DFT results

r2SCAN meta-GGA predicts that vacancy-ordered double perovskite PbCs2Cl6 has a formation energy from the elements of -1.60 eV/atom.
SevenNet-l3i5 (machine-learned potential) predicts that wurtzite InAs (No. 186) (+2.4% biaxial strain in the (11-20) plane) has a cell volume per atom of 30.4 Å^3/atom. When unstrained InAs (F-43m) is measured, the volume is 27.79 Å³/atom (diffraction).
r2SCAN meta-GGA gives a 2D sheet of Mo2S3Se (remark: doubtful) a CBM depth below vacuum of 3.92 eV.
MACE-MPA-0 (machine-learned potential) predicts that BiCeBaNaO6 (No. 216) has a cell volume per atom of 16.4 Å^3/atom.
PET-OMAD-S (machine-learned potential) predicts that PdScSb (No. 216) (on the lattice of ScNiSb) has an aggregate compressional wave velocity VP of 5.660 km s⁻¹, a polycrystalline shear wave velocity of 2.680 km s⁻¹ and a Debye temperature ΘD from the average sound velocity of 340.5 K.
DFT-LDA predicts that MoSeTe (No. 186) has an electron band mass of 0.48 m0.
r2SCAN meta-GGA predicts that SrSi6N8 (Imm2) (-1.5% uniaxial strain along [001]) has a cell volume per atom of 11.6 Å^3/atom. In the lab, unstrained SrSi6N8 (Imm2) shows a volume of 11.64 Å³/atom (diffraction).
EAM (force field) predicts that Ni2Pt (No. 139) (remark: without LO-TO splitting) has an ω_max(Γ) of 275 cm-1.
DFT (PBE) gives Au2In2SbAs2P (No. 25) a DOS near EF (about ±0.2 eV) of 0.406 states/eV per atom.
r2SCAN meta-GGA predicts that MoWNb2Se8 (No. 25) (+1% biaxial strain in the (010) plane) has a DOS near EF (about ±0.4 eV) of 0.484 states/eV per atom.
PET-OMat-S (machine-learned potential) gives Co2HfSc (No. 221) a cell volume per atom of 15.6 Å^3/atom.
DFT (PBEsol) gives Ge3Si5C4 (No. 6) (+2.4% biaxial strain in the (100) plane) a DOS near EF (about ±0.4 eV) of 0.169 states/eV per atom.
DFT (PBEsol) gives NbTaP2 (No. 25) (+1.6% uniaxial strain along [010], other dimensions held) a calculated bandgap of 0.00 eV.
HSE06 hybrid DFT gives Sr2ZrTiO6 (P4/mmm) a calculated lowest direct bandgap of 4.008 eV.
GFN1-xTB (tight binding) predicts that Ti3ZrN4 (No. 166) (+1.6% biaxial strain in the (0001) plane) has a strain energy of 7.382 meV/atom and a direction-averaged in-plane stress σip (positive for tension) of 6.692 GPa.
r2SCAN meta-GGA predicts that Ba2CdGeO5 (Pmm2) (at 6 GPa) has a DOS near EF (about ±0.2 eV) of 0.150 states/eV per atom.
LAK predicts that NbWCaKO6 (No. 216) has a DOS near EF (about ±0.2 eV) of 0.240 states/eV per atom.
DFT (PBEsol) gives Cr2CsP2 (No. 139) a lowest zone-center optical phonon frequency (negative if imaginary) of 62.75 cm-1.
SevenNet-0 (machine-learned potential) gives ZnNaHF2 (No. 47) a formation energy from the elements of -1.57 eV/atom.
r2SCAN meta-GGA predicts that rhombohedral Sb has a lowest zone-center optical phonon frequency (negative if imaginary) of 112.4 cm-1.
SevenNet-l3i5 (machine-learned potential) gives Hf2FeKO6 (No. 38) (remark: without LO-TO splitting) an ω_max(Γ) of 798 cm-1.
PW91 predicts that Ti2O3 (No. 167) has a cell volume per atom of 10.5 Å^3/atom. In the lab, it shows a volume of 10.53 Å³/atom (diffraction).
DFT (PBE) gives GaPtRuMn (No. 216) a calculated bandgap of 0.00 eV.
DFT (PBE) predicts that K2LiVS4 (Fddd) has an electron band mass of 1.71 m0.
PBE+D3(BJ) gives Sn2GeSe6 (No. 162) a calculated lowest direct bandgap of 0.455 eV.
PET-OMAD-S+D3(BJ) (machine-learned potential) gives ScGaN2 (No. 166) a cell volume per atom of 10.1 Å^3/atom.
DFT (PBE) gives MnTe (No. 194) (+3% biaxial strain in the (11-20) plane, other dimensions held) a total magnetic moment per atom of 0.00 μB/atom.
DFT (PBEsol) predicts that V5B2Si (No. 140) (+1% uniaxial strain along [001]) has a cell volume per atom of 11.0 Å^3/atom. As measured, unstrained V5B2Si (I4/mcm) has a volume of 11.38 Å³/atom (diffraction).
MACE-MPA-0 (machine-learned potential) predicts that GaInSc2O6 (No. 146) (-1.5% biaxial strain in the (10-10) plane) has a strain energy of 4.406 meV/atom and a direction-averaged in-plane stress σip (positive for tension) of -3.996 GPa.
DFT (PBE) gives AlIn5P6 (No. 6) an electron band mass of 0.07 m0.
DFT-LDA gives BP (No. 194) a lowest zone-center optical phonon frequency (negative if imaginary) of 41.88 cm-1.
CHGNet 0.3.0 (machine-learned potential) predicts that fluorite-type CoSi2 (+2.4% biaxial strain in the (001) plane, other dimensions held) (remark: without LO-TO splitting) has an ω_max(Γ) of 200 cm-1.